{"formula": "B19 WIr", "sg": "Pmma", "xc": "SCAN", "atomic volume [A^3/atom]": 14.5, "measured": "volume = 14.78 Å³/atom (diffraction)"}
{"formula": "intermetallic IrPdZnGa", "sg": "F-43m", "xc": "PBEsol+SOC", "density of electronic states g(E) within roughly 0.2 eV on either side of the Fermi level [states/eV per atom]": 0.399, "Fermi velocity averaged over the Fermi surface [10⁵ m/s]": 5.767}
{"formula": "MgSiN2", "sg": "P3m1", "case": "fixed MgGeN2 cell", "xc": "r2SCAN", "nearest-neighbor distance averaged over all atoms [angstrom]": 1.820, "mean first-shell distance at the Si site [angstrom]": 1.653}
{"formula": "lanthanum indium gold oxide (LaIn2AuO6)", "sg": "P-1", "xc": "MACE-MPA-0 (machine-learned potential)", "K0 [GPa]": 116}
{"formula": "akimotoite (MgSiO3)", "case": "uniaxial [1-100] strain of -0.75%", "xc": "r2SCAN", "atomic volume [A^3/atom]": 8.7, "measured": "unstrained MgSiO3 (R-3): volume = 8.75 Å³/atom (diffraction)"}
{"formula": "InB3N3P", "sg": "R3m", "xc": "r²SCAN-L", "theoretical Eg (direct) [eV]": 0.446}
{"formula": "intermetallic La6Zn4AlIn", "sg": "I4/mmm", "xc": "PBEsol", "E_f [eV per atom]": -0.32}
{"formula": "Cd4SSe2Te", "sg": "Amm2", "xc": "PET-OMat-S+D3(BJ) (machine-learned potential)", "atomic volume [A^3/atom]": 29.2}
{"formula": "KLuO2", "sg": "P63/mmc", "xc": "HSE06", "theoretical Eg (direct) [eV]": 5.335, "reciprocal of the direction-averaged inverse hole effective mass [m₀]": 1.163, "modulus of rigidity (Hill average) [GPa]": 55.42, "Young's modulus (Voigt–Reuss–Hill average) [GPa]": 138.4, "elastic stiffness coefficient c11 [GPa]": 216.0, "elastic stiffness coefficient c12 [GPa]": 57.64}
{"formula": "BP", "sg": "P-6m2", "xc": "WC", "atomic volume [A^3/atom]": 10.4, "measured": "BP (F-43m): volume = 11.77 Å³/atom (diffraction)"}
{"formula": "intermetallic CaFe2Al3", "sg": "P4/mmm", "case": "[110]–[001] shear strain: +2.25%", "xc": "PBEsol", "remark": "doubtful: it relaxed to a cell whose proportions differ from the given one's by over 8%; without LO-TO splitting", "highest-frequency Γ mode without LO–TO splitting [cm^-1]": 341}
{"formula": "intermetallic Mg2NiAg", "sg": "Fm-3m", "case": "fixed Mg2PtAg cell", "xc": "LDA", "net spin moment [Bohr magnetons per atom]": 0.00}